Simulation summary

ordered Sc₀.₇₅In₀.₁₂₅Ga₀.₁₂₅N (C2) / r2SCAN meta-GGA / mean atomic volume: 11.4 Å3/atom
Sn₆Pb₆S₈Te₃Se (Cm) / DFT (PBEsol) / mean atomic volume: 26.6 Å3/atom
H₄NF (P4̄3m) / vdW-DF3-opt2 / mean atomic volume: 5.8 Å3/atom; vs observed: H4NF (P63mc): volume = 10.17 Å³/atom (diffraction)
PdTiHf (Pnma) / r²SCAN+rVV10 / mean atomic volume: 18.1 Å3/atom
ordered Hg₀.₄Zn₀.₆Se (Imm2) / SevenNet-0 (machine-learned potential) / mean atomic volume: 26.4 Å3/atom
Pd₂La₂Ge (P4/mbm) / r2SCAN meta-GGA / mean atomic volume: 23.5 Å3/atom
Rb2AgVSe4 (Fddd) / r2SCAN meta-GGA / mean atomic volume: 31.5 Å3/atom; vs observed: volume = 30.71 Å³/atom (diffraction)
Cr₃V (Cmcm) / PET-OMat-S (machine-learned potential) / mean atomic volume: 11.9 Å3/atom